Calculated properties

With PBE, we obtain for ZrTi$_2$W$_2$ intermetallic in I4/mmm a net magnetization of 0.00 μB per atom.

With PBE, we obtain for Pt$_5$In$_6$ intermetallic in P4/mmm an E$_{form}$ of -0.38 eV atom⁻¹.

With HSE06, we obtain for F6 K1 Sb1 in P312 a net magnetization of 0.00 μB per atom.

Calculations on cesium strontium hydride (Cs$_2$SrH$_4$) in I4/mmm (start: HSE06) with GW (G0W0 from HSE06) yield a calculated E$_g$ of 5.60 eV.

Calculations on L12 NbRh$_3$ with PBE yield a net magnetization of 0.00 μB per atom.

With r²SCAN, we obtain for Al2 Be1 P4 Si1 in Pc a mass density of 2.40 g/cc, an E$_{hull}$ (compound itself excluded from the hull) of 24 meV per atom and a crystal binding energy relative to isolated atoms of 4.22 eV atom⁻¹.

Calculations on BaAuBi intermetallic in P6$_3$/mmc with HSE06 yield an E$_{form}$ of -0.90 eV atom⁻¹.

With PBEsol, we obtain for zinc manganese selenide (ZnMnSe$_2$) in P-4m2 a maximum local magnetic moment of 3.90 Bohr magnetons, a μ$_{0M}$ of 0.00 T and an energy by which FM order is favored over the best competing order of -200 meV per magnetic atom.

With PBE, we obtain for C1 Fe2 Pr1 Si1 in Cmcm a volume of 14.2 Å³ per atom.

With G0W0 from r²SCAN, before the exciton, we obtain for Al1 F3 He1 in Pm-3m a one-shot GW bandgap before subtracting the exciton binding energy of 14.83 eV.

Calculations on hafnium rhenium platinum silicide (Hf$_9$Re$_3$PtSi) in P6$_3$/mmc with LDA yield an E$_{form}$ of -0.47 eV atom⁻¹.

With PBE, we obtain for La2Ni3Rh in R-3m a calculated E$_g$ of 0.00 eV.

Calculations on Bi1 Fe2 Pb1 Rb1 S6 in C2/m with r²SCAN linear response, Monte Carlo yield a Néel point calculated by the linear-response method of 586 K.

With r²SCAN, we obtain for B2 Fe5 P1 in I4/mcm a mass density of 7.11 g/cc, an E$_{hull}$ (compound itself excluded from the hull) of -3 meV per atom, a crystal binding energy relative to isolated atoms of 5.18 eV atom⁻¹ and a D(E$_F$) of 0.57 per eV per atom.

Calculations on H1 Na1 O1 in Pbcm with r²SCAN yield a volume of 9.5 Å³ per atom. In experiments on H1 Na1 O1 (P21/m), the volume is 10.98 Å³/atom (diffraction).

Calculations on manganese molybdenum oxide (MnMoO$_4$) in F-43m with r²SCAN+U yield a mass density of 2.16 g/cc. In the lab, MnMoO4 (α, C2/m) shows a density of 4.05 g/cm³ (297 K, pycnometry).

Calculations on A15 V$_3$Al with PBE yield a mass density of 5.38 g/cc, an E$_{hull}$ (compound itself excluded from the hull) of 6 meV per atom, a crystal binding energy relative to isolated atoms of 5.03 eV atom⁻¹ and a D(E$_F$) of 1.96 per eV per atom.

With r²SCAN+rVV10, we obtain for Cd3 Cl2 Te2 in I2$_1$3 an E$_{form}$ of -0.83 eV atom⁻¹.

Calculations on K2MgNiF6 in P4/mmm with r²SCAN+U yield a volume of 12.8 Å³ per atom.

Calculations on beryllium vanadium nitride (Be$_2$VN$_3$) in Cc with r²SCAN yield a volume of 8.7 Å³ per atom.

Calculations on FeBrF in Cm with r²SCAN+rVV10 yield a net magnetization of 1.33 μB per atom.

With HSE06, we obtain for As2 O3 Se2 Sr2 in C2/c a calculated E$_g$^dir of 2.97 eV.

Calculations on CrVF4 in C2/m with r²SCAN+U yield a mass density of 3.89 g/cc.

With r²SCAN, we obtain for OsZn intermetallic in R-3m a volume of 14.0 Å³ per atom.

Calculations on potassium lithium lanthanum arsenide (KLi$_2$LaAs$_2$) in P-3m1 with HSE06 yield a calculated E$_g$^dir of 1.87 eV.

With r²SCAN+rVV10, we obtain for Br1 Ir1 Te1 in Pmn2$_1$ a volume of 24.9 Å³ per atom.

With r²SCAN+rVV10, we obtain for Ac2 As1 F2 Pm2 S2 in R-3m (remark: 4f moments left out) a maximum local magnetic moment of 0.03 Bohr magnetons, a μ$_{0M}$ of 0.04 T, an unsigned degree of spin polarisation at E$_F$ of 44 % and an energy by which FM order is favored over the best competing order of 7 meV per magnetic atom.

Calculations on yttrium molybdenum oxide (Y$_2$Mo$_2$O$_7$) in I4$_1$/a with r²SCAN+U yield a volume of 12.4 Å³ per atom. Measurements on Y2Mo2O7 (Fd-3m) find a volume of 12.17 Å³/atom (diffraction).

With r²SCAN, we obtain for β-CuB4O7 a calculated E$_g$ of 1.62 eV.

Calculations on sodium cobalt oxide (Na$_4$Co$_3$O$_8$) in P1 with r²SCAN (remark: the magnetic order is undecided) yield a maximum local magnetic moment of 2.68 Bohr magnetons, a μ$_{0M}$ of 0.00 T and an energy by which FM order is favored over the best competing order of -407 meV per magnetic atom.

Calculations on thallium actinium telluride (TlAcTe$_2$) in R-3m with HSEsol yield a volume of 39.0 Å³ per atom.

With r²SCAN+rVV10, we obtain for potassium vanadium chloride (KVCl$_3$) in Pnma a volume of 24.0 Å³ per atom.